First-principles data

formula, symmetry, system, theory, remark, result, experiment
trigonal Hf3NbBi2P2, P3m1, -, r2SCAN, without LO-TO splitting, highest zone-center phonon 391 cm⁻¹, -
monoclinic LaYO3, P21/m, -, PBEsol, -, bulk modulus 129 GPa, -
rhombohedral Zr6Nb, R-3, -, BEEF-vdW, -, calculated band gap 0.00 eV, -
monoclinic In2Al2N3As, Pm, -3% biaxial strain in the (001) plane, r2SCAN+SOC, -, "density of states within about 0.2 eV of the Fermi level 0.117 states/eV per atom; energy relative to the unstrained cell 20.77 meV/atom; mean in-plane stress, positive in tension -7.382 GPa", -
Be2Sn2PAs3, C2, -, r2SCAN, without LO-TO splitting, highest zone-center phonon 542 cm⁻¹, -
tetragonal RbAgZnO2, I4mm, -, HSE06, -, density 5.002 g/cm³; mean distance to the nearest neighbour 2.101 Å; lattice constant a 3.558 Å; lattice constant c 15.25 Å; mean distance from the Ag site to its 5 nearest neighbours 2.631 Å, -
rhombohedral Na2AgRhCl6, R3, -, DD-r2SCANH, -, calculated band gap 4.96 eV, -
MnCu2Ga, Fm-3m, -, PBEsol+DMFT, -, largest lasting moment of a d shell in the paramagnet 3.445 μB; largest instantaneous moment of a d shell 3.596 μB, -
hexagonal ZrSe2, P63/mmc, -, HSE06+D3(BJ), -, calculated smallest direct gap 1.435 eV, ZrSe2 (P-3m1): smallest direct gap = 1.61 eV
B1 CsF, -, +0.8% uniaxial strain along [001], r2SCAN, doubtful, hole mass (harmonic mean over directions) 1.959 m_e, -
ZnS, P3m1, +1.8% shear strain between [0001] and [1-100], PBEsol, -, static dielectric constant 8.9, "unstrained ZnS (F-43m): static permittivity = 8.9 (300 K, oscillator fit to infrared reflectivity)"
MgInGaHfO6, R3, -, PBEsol, -, hole mass (harmonic mean over directions) 2.407 m_e; shear modulus (Hill average) 72.65 GPa; Young's modulus (Hill average) 191.3 GPa; elastic constant C11 291.3 GPa; elastic constant C12 145.9 GPa; elastic constant C13 109.8 GPa, -
monoclinic CaNi3ZnAl, P2/m, -, PBEsol, without LO-TO splitting, highest zone-center phonon 370 cm⁻¹, -
orthorhombic Y2HfTi3Ir4, C222, -, PBEsol, without LO-TO splitting, highest zone-center phonon 323 cm⁻¹, -
tetragonal Mo2IrZn, P4/mmm, on the lattice of Fe2IrZn, PBEsol, -, density of states within about 0.2 eV of the Fermi level 0.698 states/eV per atom; mean Fermi velocity 4.548 10⁵ m/s, -
monoclinic Nb10PbSi, C2/m, -, r2SCAN, without LO-TO splitting, highest zone-center phonon 286 cm⁻¹, -
hexagonal Co3Ir, P-6m2, -, LDA, -, magnetic moment 1.15 μB per atom, -
tetragonal Mg5S4Te, I-4m2, +2.25% biaxial strain in the (001) plane, HSE06, -, "calculated smallest direct gap 2.976 eV; energy relative to the unstrained cell 3.325 meV/atom; mean in-plane stress, positive in tension 0.944 GPa", -
tetragonal AgAlS2, P-4m2, at 1.5 GPa, r2SCAN, -, volume 20.8 Å³ per atom, AgAlS2 (P3m1) at ambient pressure: volume = 18.14 Å³/atom (diffraction)
triclinic MgCdZnSe3, P1, -, r2SCAN+rVV10, -, formation energy -0.99 eV per atom, -
orthorhombic TiMoN2, Amm2, -, PBEsol, doubtful, phonon-limited resistivity at 300 K 31.4 μΩ cm, -
monoclinic Lu3HfPd4, Cm, +0.8% uniaxial strain along [001], r2SCAN+SOC, -, density of states within about 0.2 eV of the Fermi level 0.547 states/eV per atom, -
rhombohedral LuScB2O6, R-3, -1% uniaxial strain along [0001], HSE06, -, mean transverse strain 0.243 %, -
monoclinic LiS8, C2/m, -, rVV10, -, density 2.268 g/cm³; mean distance to the nearest neighbour 1.997 Å; lattice constant a 10.36 Å; lattice constant b 7.758 Å; lattice constant c 5.235 Å; β of the conventional cell 113.5 °, -